{"formula": "Sr2RhRuO6", "sg": "R-3", "case": "at 300 K", "xc": "DFT-r2SCAN", "lattice thermal conductivity (a) [W/(m K)]": 2.0, "lattice thermal conductivity (b) [W/(m K)]": 2.0, "lattice thermal conductivity (c) [W/(m K)]": 2.1}
{"formula": "chalcopyrite magnesium germanium diphosphide", "case": "absolute temperature 600 K", "xc": "DFT-r2SCAN", "lattice thermal conductivity (a) [W/(m K)]": 10, "lattice thermal conductivity (b) [W/(m K)]": 10, "lattice thermal conductivity (c) [W/(m K)]": 12}
{"formula": "BaWO4", "sg": "P21/c", "case": "at 300 K", "xc": "DFT-r2SCAN", "lattice thermal conductivity (a) [W/(m K)]": 1.2, "lattice thermal conductivity (b) [W/(m K)]": 1.5, "lattice thermal conductivity (c) [W/(m K)]": 0.95, "measured": "BaWO4 (I41/a): thermal conductivity 2.32 W/(m K) (in the basal plane, at 323 K, by the laser flash method, on a single crystal), thermal conductivity 2.256 W/(m K) (single crystal, along c, 323.15 K, laser flash diffusivity with measured specific heat and density)"}
{"formula": "Ba3Se2S", "sg": "P-3m1", "case": "absolute temperature 600 K", "xc": "r2SCAN+rVV10", "lattice thermal conductivity [W/(m K)]": 2.6, "isotopically pure lattice thermal conductivity [W/(m K)]": 2.6, "lattice thermal conductivity in 100 nm grains [W/(m K)]": 2.0, "lattice thermal diffusivity [mm²/s]": 2.2, "isochoric heat capacity [MJ/(m³ K)]": 1.18, "heat capacity weighted anharmonic linewidth percent of frequency": 3.7}
{"formula": "Cr5ZnS8", "sg": "I-4m2", "case": "absolute temperature 300 K", "xc": "DFT-r2SCAN", "lattice thermal conductivity (a) [W/(m K)]": 12, "lattice thermal conductivity (b) [W/(m K)]": 12, "lattice thermal conductivity (c) [W/(m K)]": 12}
{"formula": "Ca2Pb", "sg": "Pnma", "case": "at 300 K", "xc": "DFT-r2SCAN", "lattice thermal conductivity (a) [W/(m K)]": 1.1, "lattice thermal conductivity (b) [W/(m K)]": 1.5, "lattice thermal conductivity (c) [W/(m K)]": 1.2}
{"formula": "Ba3LaInO6", "sg": "R-3c", "case": "at 600 K", "xc": "DFT-r2SCAN", "lattice thermal conductivity [W/(m K)]": 1.9, "isotopically pure lattice thermal conductivity [W/(m K)]": 1.9, "lattice thermal conductivity in 100 nm grains [W/(m K)]": 1.6, "lattice thermal diffusivity [mm²/s]": 0.84, "isochoric heat capacity [MJ/(m³ K)]": 2.26, "heat capacity weighted anharmonic linewidth percent of frequency": 7.2}
{"formula": "Ni2AgTeO6", "sg": "P1", "case": "absolute temperature 300 K", "xc": "r2SCAN+U", "lattice thermal conductivity [W/(m K)]": 5.5, "isotopically pure lattice thermal conductivity [W/(m K)]": 5.5, "lattice thermal conductivity in 100 nm grains [W/(m K)]": 3.5, "lattice thermal diffusivity [mm²/s]": 1.9, "isochoric heat capacity [MJ/(m³ K)]": 2.86, "heat capacity weighted anharmonic linewidth percent of frequency": 2.2}
{"formula": "Zn2SiTe4", "sg": "I-42m", "case": "absolute temperature 300 K", "xc": "r2SCAN+rVV10", "lattice thermal conductivity (a) [W/(m K)]": 4.7, "lattice thermal conductivity (b) [W/(m K)]": 4.7, "lattice thermal conductivity (c) [W/(m K)]": 6.8}
{"formula": "Zr9S2", "sg": "I41/amd", "case": "at 300 K", "xc": "DFT-r2SCAN", "remark": "metallic, and in good metals electrons carry most of the heat; the lattice part leaves out scattering by electrons, so may be too high", "lattice thermal conductivity (a) [W/(m K)]": 4.5, "lattice thermal conductivity (b) [W/(m K)]": 4.5, "lattice thermal conductivity (c) [W/(m K)]": 4.0}
{"formula": "In3AsS3", "sg": "Cm", "case": "absolute temperature 300 K", "xc": "r2SCAN+rVV10", "lattice thermal conductivity (a) [W/(m K)]": 2.2, "lattice thermal conductivity (b) [W/(m K)]": 3.7, "lattice thermal conductivity (c) [W/(m K)]": 1.7}
{"formula": "Mn15O20Br6", "sg": "Fm-3m", "case": "at 300 K", "xc": "r2SCAN+U", "remark": "These force constants put the top of the spectrum at 667 cm⁻¹, where frozen waves give 708, so the fit is doubtful", "lattice thermal conductivity [W/(m K)]": 5.9, "isotopically pure lattice thermal conductivity [W/(m K)]": 6.0, "lattice thermal conductivity in 100 nm grains [W/(m K)]": 3.5, "lattice thermal diffusivity [mm²/s]": 2.5, "isochoric heat capacity [MJ/(m³ K)]": 2.38, "heat capacity weighted anharmonic linewidth percent of frequency": 1.4}
{"formula": "LiNbO3-type ScFeO3", "sg": "R3c", "case": "absolute temperature 300 K", "xc": "r2SCAN+U", "lattice thermal conductivity [W/(m K)]": 12, "isotopically pure lattice thermal conductivity [W/(m K)]": 12, "lattice thermal conductivity in 100 nm grains [W/(m K)]": 7.6, "lattice thermal diffusivity [mm²/s]": 4.2, "isochoric heat capacity [MJ/(m³ K)]": 2.93, "heat capacity weighted anharmonic linewidth percent of frequency": 1.8}
{"formula": "AlScCaSiO6", "sg": "C2", "case": "absolute temperature 300 K", "xc": "DFT-r2SCAN", "lattice thermal conductivity (a) [W/(m K)]": 5.4, "lattice thermal conductivity (b) [W/(m K)]": 5.1, "lattice thermal conductivity (c) [W/(m K)]": 7.1}
{"formula": "LiZnPO4 (lithium zinc orthophosphate)", "sg": "Pna2_1", "case": "absolute temperature 300 K", "xc": "DFT-r2SCAN", "lattice thermal conductivity (a) [W/(m K)]": 6.3, "lattice thermal conductivity (b) [W/(m K)]": 8.1, "lattice thermal conductivity (c) [W/(m K)]": 7.5}
{"formula": "orthorhombic praseodymium orthoborate", "case": "absolute temperature 300 K", "xc": "DFT-r2SCAN", "lattice thermal conductivity [W/(m K)]": 4.2, "isotopically pure lattice thermal conductivity [W/(m K)]": 4.6, "lattice thermal conductivity in 100 nm grains [W/(m K)]": 3.2, "lattice thermal diffusivity [mm²/s]": 1.8, "isochoric heat capacity [MJ/(m³ K)]": 2.29, "heat capacity weighted anharmonic linewidth percent of frequency": 2.5}
{"formula": "Cr2AgSe4", "sg": "Fd-3m", "case": "absolute temperature 600 K", "xc": "DFT-r2SCAN", "remark": "metallic, and in good metals electrons carry most of the heat; the lattice part leaves out scattering by electrons, so may be too high", "lattice thermal conductivity [W/(m K)]": 2.4, "isotopically pure lattice thermal conductivity [W/(m K)]": 2.4, "lattice thermal conductivity in 100 nm grains [W/(m K)]": 1.7, "lattice thermal diffusivity [mm²/s]": 1.3, "isochoric heat capacity [MJ/(m³ K)]": 1.88, "heat capacity weighted anharmonic linewidth percent of frequency": 2.7}
{"formula": "Ba2SiSe4", "sg": "P2_1/m", "case": "absolute temperature 300 K", "xc": "r2SCAN+rVV10", "lattice thermal conductivity [W/(m K)]": 0.85, "isotopically pure lattice thermal conductivity [W/(m K)]": 0.87, "lattice thermal conductivity in 100 nm grains [W/(m K)]": 0.70, "lattice thermal diffusivity [mm²/s]": 0.65, "isochoric heat capacity [MJ/(m³ K)]": 1.30, "heat capacity weighted anharmonic linewidth percent of frequency": 2.8}
{"formula": "In3AlSb4", "sg": "I-42m", "case": "at 300 K", "xc": "r2SCAN+rVV10", "lattice thermal conductivity (a) [W/(m K)]": 12, "lattice thermal conductivity (b) [W/(m K)]": 12, "lattice thermal conductivity (c) [W/(m K)]": 10}
{"formula": "Bi2ZnO6", "sg": "P-31m", "case": "at 300 K", "xc": "DFT-r2SCAN", "lattice thermal conductivity (a) [W/(m K)]": 3.5, "lattice thermal conductivity (b) [W/(m K)]": 3.5, "lattice thermal conductivity (c) [W/(m K)]": 3.8}
{"formula": "Ag2ZnC2O6", "sg": "R-3", "case": "absolute temperature 300 K", "xc": "DFT-r2SCAN", "lattice thermal conductivity (a) [W/(m K)]": 1.4, "lattice thermal conductivity (b) [W/(m K)]": 1.4, "lattice thermal conductivity (c) [W/(m K)]": 0.96}
{"formula": "Mo2LaSrO8", "sg": "I-4", "case": "absolute temperature 600 K", "xc": "r2SCAN+U", "lattice thermal conductivity [W/(m K)]": 1.8, "isotopically pure lattice thermal conductivity [W/(m K)]": 1.8, "lattice thermal conductivity in 100 nm grains [W/(m K)]": 1.6, "lattice thermal diffusivity [mm²/s]": 0.68, "isochoric heat capacity [MJ/(m³ K)]": 2.66, "heat capacity weighted anharmonic linewidth percent of frequency": 5.0}
{"formula": "RhSn2", "sg": "Cmce", "case": "at 300 K", "xc": "DFT-r2SCAN", "remark": "metallic, and in good metals electrons carry most of the heat; the lattice part leaves out scattering by electrons, so may be too high", "lattice thermal conductivity [W/(m K)]": 3.8, "isotopically pure lattice thermal conductivity [W/(m K)]": 3.8, "lattice thermal conductivity in 100 nm grains [W/(m K)]": 2.6, "lattice thermal diffusivity [mm²/s]": 1.9, "isochoric heat capacity [MJ/(m³ K)]": 1.95, "heat capacity weighted anharmonic linewidth percent of frequency": 1.7}
{"formula": "GaSrPO", "sg": "P6_3mc", "case": "absolute temperature 300 K", "xc": "DFT-r2SCAN", "lattice thermal conductivity (a) [W/(m K)]": 12, "lattice thermal conductivity (b) [W/(m K)]": 12, "lattice thermal conductivity (c) [W/(m K)]": 7.4}